Calculated properties

Measurements on ScGa2 (Imma) find a volume of 18.06 Å³/atom (diffraction). Within r²SCAN, the Sc-Ga compound ScGa₂ in #65 is found to have a cell volume per atom of 17.7 Å^3/atom.